MoTe2, sheet, -0.8% in-plane uniaxial strain perpendicular to the shortest lattice vector by LDA -> EA 3.90 eV
Al6N3PAs2 (No. 8) by PBEsol -> cell parameter a 13.17 angstrom, b lattice parameter 3.505 angstrom, c-axis length 8.219 angstrom, density ρ 3.494 g/cc, average nearest-neighbor distance 2.036 angstrom, interaxial angle β in the conventional cell 105.5 deg
SbBN2 (No. 38) by r2SCAN -> density of electronic states g(E) within roughly 0.4 eV on either side of the Fermi level 0.363 states/eV per atom
NbBr5 (I4/m) by PBE+D3(BJ) -> effective mass of electrons 0.97 m_e
K5Sr2P3 (No. 69) by PBE -> density ρ 2.244 g/cc, average nearest-neighbor distance 3.317 angstrom, cell parameter a 7.532 angstrom, b lattice parameter 7.583 angstrom, c-axis length 24.03 angstrom, P-site bond distance averaged over the first neighbor shell 3.410 angstrom
InGa2AlP4 (No. 115), uniaxial strain ∥ [001]: +1.5% by PBEsol -> cell parameter a 3.903 angstrom, c-axis length 11.31 angstrom, density ρ 3.904 g/cc, average nearest-neighbor distance 2.391 angstrom, minimum first-shell coordination distance d_min of Ga 2.368 angstrom, maximum first-shell bond length around gallium 2.380 angstrom
MoO3 (No. 63) by rSCAN -> calculated direct band gap 1.211 eV; vs observed: MoO3 (orthorhombic alpha-MoO3, Pnma): smallest direct gap 3.2 eV (nanostructure, diffuse reflectance spectroscopy)
Sr3Hf2ZrO9 (No. 123), biaxial ε∥ = +3%, (001) plane by PBEsol -> calculated E_gap 3.23 eV
TiMoAl2 (No. 123) by r2SCAN+rVV10 (remark: doubtful) -> avg. Fermi velocity vF 3.368 10⁵ m/s
LaTaO4 (No. 13), uniaxial strain ∥ [001]: +0.5% by r2SCAN+rVV10 -> effective mass of electrons 1.60 m_e
TaVF (No. 8), biaxial ε∥ = +2%, (001) plane by RPBE -> density of electronic states g(E) within roughly 0.2 eV on either side of the Fermi level 0.604 states/eV per atom, avg. Fermi velocity vF 3.410 10⁵ m/s
RuIrSi4 (No. 166) by SCAN -> density of electronic states g(E) within roughly 0.2 eV on either side of the Fermi level 0.530 states/eV per atom